DFT results

With LDA, we obtain for α-F₃Ga a computed minimum direct band gap of 5.42 eV. Measurements on F3Ga (R-3c) find a band gap of 9.8 eV.
Calculations on CsCl-type GaNi with vdW-DF-cx yield a volume per atom of 12.0 Å³ per atom. Experimentally, it has a volume of 12.02 Å³/atom (diffraction).
With revPBE, we obtain for AsGd (Fm-3m) a cell parameter a of 5.935 Å. In experiments on it, a = 5.854 Å.
With CAM-B3LYP, we obtain for NiO (Fm-3m) (structure optimized with r2SCAN+U) a computed minimum direct band gap of 8.14 eV. Experiment gives NiO (R-3m) a band gap of 4.0 eV (powder, O K-edge x-ray emission and absorption).
Calculations on Pd3Pb (Pm-3m) with r²SCAN+D3 yield a ΔH_f of -0.33 eV per atom. Experimentally, Pd3Pb (Pm-3m) has a formation enthalpy of -118.4 kJ/mol (high-temperature direct synthesis calorimetry).
With AM05, we obtain for cubic Laves phase Cr₂Nb a shear modulus of a randomly oriented polycrystal of 68.6 GPa, an E (polycrystalline average) of 188 GPa, an orientation-averaged Poisson's ratio of 0.373, an elastic stiffness coefficient c11 of 329 GPa, an elastic stiffness coefficient c12 of 206 GPa and an elastic stiffness coefficient c13 of 206 GPa. Experiment gives it a shear modulus of 79.6 GPa (experiment quoted from Chu et al. 1995), a Young's modulus of 214.1 GPa (experiment quoted from Chu et al. 1995) and a Poisson's ratio of 0.32 (experiment quoted from Thoma et al. 1997).
Calculations on A15 Mo₃Si (Pm-3n) with PBEsol yield a ΔH_f of -0.37 eV per atom. Experiment gives Mo3Si (Pm-3n) a formation enthalpy of -125 kJ/mol (give or take 0.016, at 298 K, by combustion calorimetry).
With an optimally tuned hybrid with spin-orbit coupling, we obtain for rutile O₂Sn (geometry: r2SCAN) a computed E_gap of 3.54 eV. Experiment gives O2Sn (P42/mnm) a band gap of 3.54 eV (tetragonal, 300 K).